First-principles data

At the OFR2 level, Al8CoSc2 [P4/mmm] shows a formation energy of -0.49 eV atom⁻¹.

At the HSE level, CaPb2SbBr2Cl [P4/mmm] shows a mean atomic volume of 34.4 Å³ per atom.

According to rigid-ion Morse (force field), Al2CaSi2O8 [P-3] has an elastic modulus C44 of 44.31 GPa, a Poisson's ratio (Voigt–Reuss–Hill average) of 0.305, a polycrystalline longitudinal sound velocity of 7.912 km/s, a transverse wave speed cT in a polycrystalline solid of 4.192 km/s and a θD from elastic constants of 602.4 K. Experimentally, Al2CaSi2O8 (Ca-feldspar, P-1) has a longitudinal speed of sound of 7.05 km/s and a transverse speed of sound of 3.75 km/s. Experimentally, Al2CaSi2O8 (P-1) has a Debye temperature of 546 K (298 K, from elastic constants). Experimentally, Al2CaSi2O8 (anorthite, P-1) has a Poisson's ratio of 0.308.

According to rev-vdW-DF2, PtS2 [R-3m] has a mean atomic volume of 19.0 Å³ per atom. Experiment gives PtS2 (P-3m1) a volume of 18.26 Å³/atom (diffraction).

At the AM05 level, Ca6STeSe4 [C2/m] shows a harmonic mean of the directional hole effective masses of 0.402 m_e.

According to r²SCAN, GaAgZr4 [I422] has a calculated density of 7.225 g cm⁻³, a mean NN distance of 2.822 Å, a length of lattice vector a of 6.929 Å, a unit-cell parameter c of 5.194 Å and an average of the 10 shortest interatomic distances from the Ag site of 2.867 Å.

According to PET-MAD-S 1.6 (machine-learned potential), Au2RaI6 [I4/mmm] has a bulk modulus B of 27 GPa.

At the GGA-PBEsol level, Cu2Au3Zr3 [P-62m] shows a bulk modulus B of 148 GPa.

According to r2SCAN+rVV10, LiAgAl2Te4 [I-42m] has a formation energy of -0.59 eV atom⁻¹.

According to WC, PbPtO4 [Cmmm] has an electronic density of states near the Fermi level (within about 0.2 eV) of 0.202 states/eV per atom.

At the evGW@r2SCAN level, ordered Rb0.8Li0.2H [R-3m] shows a calculated Eg (direct) of 6.095 eV.

According to HSE03, GaCuMg4 [I422] (+3% biaxial strain in the (100) plane) has an electronic density of states near the Fermi level (within about 0.2 eV) of 0.308 states/eV per atom, an energy relative to the unstrained structure of 4.354 meV/atom and an avg. in-plane stress (+ = tension) of 1.390 GPa.

According to HSE, InCd2AgS4 [I-42m] (-4.5% biaxial strain in the (001) plane) has a mean atomic volume of 24.4 Å³ per atom.

According to PET-OMAD-S (machine-learned potential), GaAl2In5N8 [Cm] has an ω_max(Γ) of the simulation cell of 697.1 cm-1 and an energy of mixing ΔE_mix (reference states: In5Al3N8 and In5Ga3N8, both in space group Cm) of 0.262 meV/atom.

At the r²SCAN level, Al2InP3 [Imm2] (at 1 GPa) (remark: without LO-TO splitting) shows a highest phonon wavenumber at q = 0 (without LO–TO splitting) of 451 cm-1.

At the HSE level, Ir3PtGe2Si2 [Amm2] shows a calculated Eg of 0.00 eV.